Fe1 Ge1 Sc1 (No. 189) by DFT (PBE) → average volume per atom 16.1 Å³ per atom
As4 Ba2 Mn3 Ru1 (No. 12) by DFT (r2SCAN) → average volume per atom 22.6 Å³ per atom
Ba1 H2 (No. 194) by r²SCAN+rVV10 → average volume per atom 16.7 Å³ per atom; vs expt.: Ba1 H2 (Pnma): volume 18.54 Å³/atom (diffraction)
As2SeS2 (C2/c) by rev-vdW-DF2 → average volume per atom 24.5 Å³ per atom